Calculated properties

## CuTi2O10P2 (space group P21/c)
r2SCAN+U results
I_IR of the most intense line: 3501 km/mol per formula unit
volume-normalised total infrared band strength: 114.41 km/mol per Å³
strength of the most intense infrared absorption line normalised to the summed strength of all lines: 17 %
maximum phonon frequency ω_max at the Gamma point (no NAC): 1160 cm-1

## VAlO4 (space group P-1)
r2SCAN results
I_IR of the most intense line: 773 km/mol per formula unit
volume-normalised total infrared band strength: 83.96 km/mol per Å³
strength of the most intense infrared absorption line normalised to the summed strength of all lines: 13 %
maximum phonon frequency ω_max at the Gamma point (no NAC): 1057 cm-1

## CrDy3O6 (space group R-3)
r2SCAN results
I_IR of the most intense line: 1700 km/mol per formula unit
volume-normalised total infrared band strength: 59.05 km/mol per Å³
strength of the most intense infrared absorption line normalised to the summed strength of all lines: 22 %
maximum phonon frequency ω_max at the Gamma point (no NAC): 637 cm-1

## Mg4MnTe4Se (space group I-4)
r2SCAN+rVV10 results
I_IR of the most intense line: 740 km/mol per formula unit
volume-normalised total infrared band strength: 7.82 km/mol per Å³
strength of the most intense infrared absorption line normalised to the summed strength of all lines: 30 %
maximum phonon frequency ω_max at the Gamma point (no NAC): 286 cm-1

## NiCu2SiO5 (space group C2/m)
r2SCAN+U results
I_IR of the most intense line: 863 km/mol per formula unit
volume-normalised total infrared band strength: 50.34 km/mol per Å³
strength of the most intense infrared absorption line normalised to the summed strength of all lines: 17 %
maximum phonon frequency ω_max at the Gamma point (no NAC): 970 cm-1

## Sn2MgO5 (space group Cmcm)
r2SCAN results
I_IR of the most intense line: 988 km/mol per formula unit
volume-normalised total infrared band strength: 51.14 km/mol per Å³
strength of the most intense infrared absorption line normalised to the summed strength of all lines: 19 %
maximum phonon frequency ω_max at the Gamma point (no NAC): 754 cm-1

## ilmenite-type TiMnO3
r2SCAN+U results
I_IR of the most intense line: 1784 km/mol per formula unit
volume-normalised total infrared band strength: 109.96 km/mol per Å³
strength of the most intense infrared absorption line normalised to the summed strength of all lines: 30 %
maximum phonon frequency ω_max at the Gamma point (no NAC): 676 cm-1
observed: highest zone-centre phonon = 684 cm⁻¹ (ilmenite, ceramic, 300 K, Raman spectroscopy)

## KAg2SbS4 (space group I-42m)
r2SCAN+rVV10 results
I_IR of the most intense line: 462 km/mol per formula unit
volume-normalised total infrared band strength: 7.84 km/mol per Å³
strength of the most intense infrared absorption line normalised to the summed strength of all lines: 30 %
maximum phonon frequency ω_max at the Gamma point (no NAC): 379 cm-1